r²SCAN gives rhombohedral LiCuHfBr6 (R3, rhombohedral) (remark: doubtful) an effective mass of electrons of 1.72 m_e. PET-OMat-S (machine-learned potential) gives tetragonal AgRhCo4Al6 (I4/mmm, tetragonal) a VRH shear modulus G of 73.23 GPa, a modulus of elasticity (Hill average) of 190.6 GPa, a highest phonon frequency at q = 0 for the cell used in the calculation of 363.8 cm⁻¹, an energy relative to the composition-weighted average of RhCo2Al3 and AgCo2Al3 in their P4/mmm forms of 24.30 meV per atom, a Poisson's ratio νH in the Hill approximation of 0.301 and a speed of sound (longitudinal, polycrystalline) of 6.234 km/s. PBEsol predicts that Mn3Pt (Pm-3m) has a volume of 12 Å³ per atom. LDA gives orthorhombic Hg3SSeTe (Imm2, orthorhombic) a lowest q = 0 optical phonon frequency ν_opt (minus sign if imaginary) of 16.49 cm⁻¹. r²SCAN predicts that tetragonal YB2C2 (I4/mcm, tetragonal) has a density of electronic states g(E) within roughly 0.2 eV on either side of the Fermi level of 0.159 states/eV per atom, a VRH shear modulus G of 121.7 GPa, a modulus of elasticity (Hill average) of 299.0 GPa, a C11 of 513.9 GPa, a C12 of 226.7 GPa and a C13 of 33.38 GPa. When YB2C2 (P4/mbm) is measured, the shear modulus is 87 GPa (polycrystal) and the Young's modulus is 207 GPa (polycrystal). HSE06 predicts that Ti2HfRh3 (P4/mmm) (on the lattice of Ti2NbRh3) has a density of electronic states g(E) within roughly 0.2 eV on either side of the Fermi level of 0.676 states/eV per atom. PBEsol+DMFT predicts that tetragonal VMn2Ga (I4/mmm, tetragonal) has a largest screened d-shell local moment in the paramagnetic phase of 1.691 μB, an instantaneous d-shell moment (maximum over sites) of 2.612 μB and a mass enhancement factor of 3.289. HSE06 gives rhombohedral Zn5S2SeTe2 (R3m, rhombohedral) ([1-100] axis strained uniaxially by +0.5%) a volume of 24 Å³ per atom. r2SCANh predicts that monoclinic AsN (Cm, monoclinic) has a calculated band-gap energy of 2.4 eV. PBEsol gives triclinic Sc4La3GaO12 (P-1, triclinic) an incompressibility of 137 GPa. PBEsol predicts that orthorhombic AgNi5 (Pmmm, orthorhombic) has a volume of 11 Å³ per atom. TM gives Ta5NbCN2 (P3m1) (remark: doubtful) a density of electronic states g(E) within roughly 0.2 eV on either side of the Fermi level of 0.376 states/eV per atom. r²SCAN gives orthorhombic AgGaSeTe (I212121, orthorhombic) a ΘD (elastic) of 188.6 K. PET-OMat-S (machine-learned potential) predicts that monoclinic Ga2O3 (under 15 GPa) has a volume of 10 Å³ per atom. In the lab, Ga2O3 (C2/m) at ambient pressure shows a volume of 10.44 Å³/atom (273 K, diffraction). PET-OMat-S+D3(BJ) (machine-learned potential) gives tetragonal LaSi2NbO8 (I-4, tetragonal) a C44 of 37.69 GPa, a Poisson's ratio νH in the Hill approximation of 0.349, a speed of sound (longitudinal, polycrystalline) of 7.277 km/s, a transverse elastic wave velocity in the polycrystal of 3.507 km/s and a ΘD (elastic) of 531.2 K. DD-RSH-CAM gives orthorhombic Rb3ClI2 (Immm, orthorhombic) a calculated band-gap energy of 6.7 eV. Stillinger-Weber (force field) predicts that CdHg3SSeTe2 (Amm2) has a transverse elastic wave velocity in the polycrystal of 1.575 km/s and a ΘD (elastic) of 169.2 K. PBEsol predicts that Cs4Ba3SrBi4 (I-42m) has a volume of 52 Å³ per atom. r²SCAN predicts that rhombohedral SrAg2Zn (R-3m, rhombohedral) has a density of electronic states g(E) within roughly 0.2 eV on either side of the Fermi level of 0.407 states/eV per atom, a mean Fermi speed of 8.435 10⁵ m/s, an orientationally averaged unscreened plasma frequency of 6.089 eV, a free-carrier plasma energy in the ab plane of 6.964 eV, an intraband plasma frequency ωp (E ∥ c) of 3.775 eV and an orientationally averaged ρλ figure of merit of 12.77 10⁻¹⁶ Ω m². r²SCAN gives hexagonal BSb (P63mc, hexagonal) a calculated density of 6.105 g cm⁻³, a mean nearest-neighbour (NN) spacing of 2.267 Å, a lattice parameter a of 3.694 Å, a c of 6.101 Å and a mean B-site bond distance (CN = 4) of 2.271 Å. PBEsol gives CaLaYAg (P4mm) a lowest q = 0 optical phonon frequency ν_opt (minus sign if imaginary) of 68.09 cm⁻¹, a phonon-limited in-plane resistivity ρab at room temperature of 71.41 μΩ·cm, a phonon-induced electrical resistivity in the c direction at room temperature of 186.1 μΩ·cm, a λe-ph of 0.552 and a conduction-electron mean free path at room temperature of 2.532 nm. HISS predicts that hexagonal LaYPd4Al2 (P-6m2, hexagonal) has a calculated band-gap energy of 0.0 eV. HSE06 predicts that rhombohedral In5N2P2As (R3m, rhombohedral) ((0001) plane strained biaxially by +2.4%) has a calculated band-gap energy of 0.0 eV. SG4 predicts that Ga3BP4 (Amm2) has an incompressibility of 98 GPa. PBEsol+DMFT gives tetragonal MgMnGe (P4/nmm, tetragonal) a largest screened d-shell local moment in the paramagnetic phase of 3.009 μB and an instantaneous d-shell moment (maximum over sites) of 3.288 μB. SCAN+rVV10 predicts that trigonal ZrTi2Pd3Si3 (P3m1, trigonal) has a hole eff. mass (directional harmonic avg.) of 0.783 m_e. HSE06 predicts that tetragonal NbW5Mo2 (I4/mmm, tetragonal) has a density of electronic states g(E) within roughly 0.2 eV on either side of the Fermi level of 0.343 states/eV per atom, a VRH shear modulus G of 142.8 GPa, a modulus of elasticity (Hill average) of 370.7 GPa, a C11 of 548.3 GPa, a C12 of 186.9 GPa and a C13 of 180.6 GPa. r²SCAN gives tetragonal K2CsOI (P4/mmm, tetragonal) (remark: without LO-TO splitting) an ω_max(Γ) of 177 cm⁻¹. r2SCAN+SOC gives trigonal BaSi2 (P-3m1) (+1.8% shear strain between [0001] and [1-100]) a calculated band-gap energy of 0.0 eV. Experimentally, unstrained BaSi2 (phase not stated) has a band gap of 1.3 eV (approximate value). LDA gives cubic Ca3MgO (Pm-3m, cubic) a lowest q = 0 optical phonon frequency ν_opt (minus sign if imaginary) of 155.5 cm⁻¹. PBEsol predicts that monoclinic Li2ScBiTe4 (P2/m, monoclinic) has a hole eff. mass (directional harmonic avg.) of 0.234 m_e, a VRH shear modulus G of 21.96 GPa, a modulus of elasticity (Hill average) of 54.71 GPa, a Poisson's ratio νH in the Hill approximation of 0.246 and a speed of sound (longitudinal, polycrystalline) of 3.295 km/s. SevenNet-0 (machine-learned potential) predicts that rhombohedral Ga2Al3N3P2 (R3m, rhombohedral) (under 2.5 GPa) has a lowest q = 0 optical phonon frequency ν_opt (minus sign if imaginary) of 46.29 cm⁻¹.